Computed values

TiSi2O6 in C2, -0.75% equibiaxial strain in (001) | PBE (remark: doubtful) | me* 5.55 mₑ
HfWO4 in P4/mmm | PBE | density of states within about 0.2 eV of the Fermi energy 0.694 states/eV per atom
BiRuO3 in R3c, -1.5% equibiaxial strain in (0001) | PBEsol | density of states within about 0.2 eV of the Fermi energy 0.633 states/eV per atom | elastic strain energy 6.541 meV/atom | mean biaxial stress (tension positive) -5.755 GPa
ordered Sc0.5Ga0.5N in P3m1 | PET-MAD-S 1.6 (machine-learned potential) | average volume per atom 10 Å^3/atom
tungstia in P4/nmm | GW (G₀W₀@PBE) | calculated minimum direct band gap 1.192 eV [experiment: WO3 (P21/c): smallest direct gap 3.5 eV (direct optical gap, photoelectrochemical)]
CoSbO4 in I-4m2, +0.8% equibiaxial strain in (100) | SevenNet-l3i5 (machine-learned potential) | elastic strain energy 0.941 meV/atom | mean biaxial stress (tension positive) 1.510 GPa
K2OsCl4Br2 in Imm2 | PBEsol | density of states within about 0.2 eV of the Fermi energy 0.539 states/eV per atom | spin polarisation near the Fermi level -98.25 % | max. atomic spin moment ms 1.409 μ_B
cubic diamond (carbon), +1% equibiaxial strain in (111) | PET-OMat-S (machine-learned potential) | elastic strain energy 4.144 meV/atom | mean biaxial stress (tension positive) 11.45 GPa
Fe6GeAs in R-3m | PBEsol | density of states within about 0.2 eV of the Fermi energy 0.734 states/eV per atom | spin polarisation near the Fermi level -1.33 % | max. atomic spin moment ms 2.559 μ_B
ordered Hf0.375Zr0.625Si in Pm | PET-MAD-S 1.6 (machine-learned potential) | compression modulus 132 GPa
ScVFe4 in P-3m1 | PBE | max. atomic spin moment ms 1.800 μ_B
3C-carborundum in F-43m | PBE | energy difference ΔE with respect to the R3m phase 0.35 meV/atom
InN in P-6m2, started as P-6m2 | revPBE (remark: doubtful: it includes the strain energy of another functional's geometry) | energy difference ΔE with respect to the wurtzite phase 351.9 meV/atom
ordered In0.5Ga0.5P in Pmn21, uniaxially strained by +2% along [100], zero transverse strain | PBEsol | me* 0.07 mₑ [experiment: In0.5Ga0.5P (alloy, F-43m): electron mass 0.092 m_e (film, optically detected cyclotron resonance)]
ordered Ge0.25Si0.75 in R3m, -1% equibiaxial strain in (0001) | LDA | elastic strain energy 2.804 meV/atom | mean biaxial stress (tension positive) -2.270 GPa
Hf3Ru3As2P in P-6, +3% equibiaxial strain in (11-20) | PBE | density of states within about 0.2 eV of the Fermi energy 0.532 states/eV per atom
MnZnO2 in P3m1 | rigid-ion Morse (force field) (remark: not the ground state; without LO-TO splitting) | highest phonon wavenumber at q = 0 (without LO–TO splitting) 646 cm-1
hexagonal close-packed osmium, +2% [11-20] uniaxial strain | PBEsol | average volume per atom 14 Å^3/atom [experiment: unstrained Os (P63/mmc): volume 13.99 Å³/atom (diffraction)]
Li3Cd in Fm-3m | PW91 | average volume per atom 18 Å^3/atom
MoNbN in P3m1 | MACE-MPA-0 (machine-learned potential) (remark: without LO-TO splitting) | highest phonon wavenumber at q = 0 (without LO–TO splitting) 495 cm-1
ordered EuCd0.5Zn0.5 in P4/mmm, 1 GPa | RPBE | magnetic moment 3.6 μ_B/atom
ZrTi3N4Cl4 in Cmm2 | HSE03 | calculated minimum direct band gap 1.610 eV
Sr4Sn3 in I-43d | PBE | density of states within about 0.4 eV of the Fermi energy 1.162 states/eV per atom
Sn2SiGe3 in Imm2, -0.5% equibiaxial strain in (001) | PBEsol | maximum distance from Ge to its first-shell neighbors 2.620 Å | perpendicular strain ε⊥ along the (001) normal 0.427 %